NaLiTaNbSe6 in R3 / DFT (PBEsol) / calculated energy gap 0.38 eV
gamma-Ge3N4 in Fd-3m / DFT (LDA) / a 8.184 angstrom / density 6.638 g/cm3 / mean NN distance 1.914 angstrom / shortest Ge–neighbor distance in the first coordination shell 1.888 angstrom / largest Ge–ligand distance in the first coordination shell 1.981 angstrom [experiment: a = 8.213 Å (powder, X-ray diffraction), density = 6.57 g/cm³ (γ, spinel)]